Calculated properties

Calculations on a (100)-oriented ordered In<sub>0.2</sub>Al<sub>0.8</sub>Sb surface [#119] (thickness t = 4.4 Å) with rev-vdW-DF2 yield an ionization energy of 5.10 eV. With HISS+SOC, we obtain for a (100)-oriented film of Pd<sub>2</sub>SrSi<sub>2</sub> (~8 Å thick, outermost Pd replaced by Cu) a density of states within about 0.2 eV of the Fermi level of 0.433 states/eV per atom. Calculations on Mg substituting for Al in WMnAl<sub>2</sub>O<sub>8</sub> [#65] (1 in every 4 substituted) with HSE06 hybrid DFT yield a computed widest gap near the Fermi level of 0.991 eV, a computed gap between filled and empty levels of 0.674 eV, a net spin moment of the cell of 5 μB and a largest spin moment on one atom of 2.911 μB. Calculations on a substitutional zinc impurity at the aluminum site (Zn_Al) (next to 6 Al, 2 Nb, 2 Ti and 2 W) in tetragonal TiNbWAl₅ [P4/mmm] (1 in 20) with HSE06 hybrid DFT (remark: doubtful: it includes the strain energy of another functional's geometry) yield a substitution energy of 0.19 eV. With HSE06+D3(BJ), we obtain for NiFe<sub>2</sub>Te<sub>2</sub> [#72] a net moment of 1.56 μB/atom. Calculations on IrLaSb [#157] with BLYP yield a density of states within about 0.4 eV of the Fermi level of 0.563 states/eV per atom. Calculations on Nb [#194] with r2SCAN+rVV10 yield a volume of 18.6 Å³/atom. In experiments on Nb (Im-3m), the volume is 18.07 Å³/atom (diffraction). Calculations on the neutral Bi vacancy in BiBa<sub>2</sub> [#139] (30-atom simulation cell) with r2SCAN meta-GGA yield a mean outward shift of the defect site's first shell of neighbours of 0.099 Å and a largest shift of a host atom of 0.152 Å. Calculations on a (110)-oriented AlAu<sub>3</sub>Mn<sub>2</sub> surface [#99] (thickness t = 7.1 Å) with HSE06 hybrid DFT yield a computed band gap of 0.00 eV. Calculations on the (110) surface of Cd2SeTe [Pmn21] (8.0 Å film) with r2SCAN meta-GGA yield an electron affinity of 4.32 eV. Calculations on a (11-20)-oriented CuAu<sub>2</sub>Sr surface [#166] (thickness t = 11.1 Å) with HISS yield a density of states within about 0.2 eV of the Fermi level of 0.243 states/eV per atom. Calculations on the (110) surface of MnPtCuAl [F-43m] (8.5 Å film) with r2SCAN meta-GGA yield a surface energy of 1.49 J/m2. With PET-MAD-S 1.6 (machine-learned potential), we obtain for CdMgSeTe [#160] a bulk modulus of 42 GPa. Calculations on a (11-20)-oriented Nb<sub>2</sub>Zr<sub>2</sub>CN<sub>3</sub> surface [#160] (thickness t = 4.8 Å) with r2SCAN+D3(BJ)-ATM yield a density of states within about 0.2 eV of the Fermi level of 0.456 states/eV per atom. Calculations on Zr substituting for Sc in B1 ScSe (1 in every 16 substituted) with r2SCAN meta-GGA yield a lattice constant a of 5.462 Å, a mean distance from the doped site to its 6 nearest neighbours of 2.762 Å and a change in volume per atom of 0.046 %. With r2SCAN meta-GGA, we obtain for Hf substituting for Ta in Au<sub>5</sub>Ta [#38] (1 in every 6 substituted) a lattice constant a of 4.828 Å, a lattice constant b of 2.870 Å, a lattice constant c of 15.21 Å, a mean distance from the doped site to its 12 nearest neighbours of 2.923 Å and a change in volume per atom of 0.588 %. With BEEF-vdW, we obtain for the (100) surface of ZrTa2N [P4/nmm] (6.6 Å film) a work function of 3.87 eV. Calculations on In substituting for Nb in NbSr<sub>2</sub>O<sub>4</sub> [#139] (1 in every 5 substituted) with HSE06 hybrid DFT (remark: doubtful: it includes the strain energy of another functional's geometry) yield a substitution energy of 1.72 eV. Calculations on NiPtNb<sub>2</sub> [#123] with HSE06 hybrid DFT yield a density of states within about 0.4 eV of the Fermi level of 0.506 states/eV per atom. Calculations on a (10-10)-oriented Rh<sub>2</sub>La surface [#194] (thickness t = 4.6 Å) with HSE06 hybrid DFT yield a computed band gap of 0.00 eV. In the lab, bulk Rh2La (Fd-3m) shows a band gap of 0 eV (a metal, no gap). Calculations on a (100)-oriented VTi<sub>2</sub>Si<sub>2</sub> surface [#127] (thickness t = 9.6 Å) with DFT (PBEsol) yield a net moment of 0.24 μB/atom. Calculations on F substituting for N (site 2 of 3) in MoNb<sub>2</sub>N<sub>3</sub> [#187] (1 in every 24 substituted) with r2SCAN+SOC yield a density of states within about 0.4 eV of the Fermi level of 0.465 states/eV per atom. Calculations on a (11-20)-oriented Zn<sub>3</sub>HgCdTe<sub>5</sub> surface [#160] (thickness t = 4.4 Å) with DFT (PBEsol) yield a surface energy of 0.22 J/m2. Calculations on a (010)-oriented film of Zr<sub>2</sub>O (~8 Å thick, outermost Zr replaced by Sn) with r2SCAN meta-GGA yield a work function of 4.22 eV. With r2SCAN meta-GGA, we obtain for ordered Al<sub>0.25</sub>In<sub>0.75</sub>O [#38] a volume of 16.8 Å³/atom. With r2SCAN meta-GGA, we obtain for a (100)-oriented ordered MgS<sub>0.8</sub>Se<sub>0.2</sub> surface [#139] (thickness t = 5.6 Å) a surface energy of 1.11 J/m2. With r2SCAN meta-GGA, we obtain for PbCs<sub>2</sub>Te<sub>2</sub> [#15] a lattice constant a of 11.44 Å, a lattice constant b of 15.76 Å and a lattice constant c of 7.873 Å. Calculations on the neutral Zn vacancy (site 5 of 5) in Zn<sub>5</sub>CdTe<sub>6</sub> [#156] (vs. pure elements, 36 atoms/cell) with BEEF-vdW (remark: doubtful: it includes the strain energy of another functional's geometry) yield a defect formation energy of 2.00 eV. With r2SCAN meta-GGA, we obtain for ZnMgNa<sub>4</sub>Cl<sub>4</sub>Br<sub>4</sub> [#71] (remark: doubtful) a hole mass (harmonic mean over directions) of 1.312 m_e. With r2SCAN meta-GGA, we obtain for Ga4Al2AsSb5 [C2] a hole mass (harmonic mean over directions) of 0.126 m_e. Calculations on neutral interstitial O in TaZrHfS<sub>6</sub> [#149] (27-atom simulation cell) with r2SCAN+D3(BJ) yield a density of states within about 0.4 eV of the Fermi level of 0.308 states/eV per atom. With DFT (PBEsol), we obtain for Si substituting for As (site 2 of 5) in Al<sub>3</sub>Ga<sub>3</sub>PAs<sub>5</sub> [#1] (1 in every 10 substituted) a substitution energy of 1.83 eV.